Simulation summary

| crystal | symmetry | method | atomic volume [A^3/atom] | measured |
|---|---|---|---|---|
| Mg6SnO3 | P-3m1 | DFT-r2SCAN | 14.5 | - |
| Mn2FeCo2 | I4/mmm, No. 139 | DFT-r2SCAN | 12.1 | - |
| LiCu2VO4 | I-42m, No. 121 | r2SCAN+U | 11.3 | - |
| Rh2Zn | R-3m | rev-vdW-DF2 | 13.8 | - |
| Cs2MgGeTe4 | C2, No. 5 | r2SCAN+rVV10 | 40.8 | - |
| CoMn2O3 | Cmc21, No. 36 | r2SCAN+U | 12.8 | - |
| Li2TiO3 | Immm | r2SCAN+U | 8.6 | Li2TiO3 (C2/c): volume 8.86 Å³/atom (diffraction) |
| V2P2O7 | C2/m, No. 12 | r2SCAN+U | 11.2 | - |
| WPd2 | Immm, No. 71 | DFT-r2SCAN | 14.8 | - |
| AcTa2O6 | Pmma, No. 51 | r2SCAN+rVV10 | 14.2 | - |
| KNaLiAs | R3m, No. 160 | DFT-r2SCAN | 26.0 | - |
| Rh4AgIn5 | R-3m, No. 166 | DFT-r2SCAN | 17.6 | - |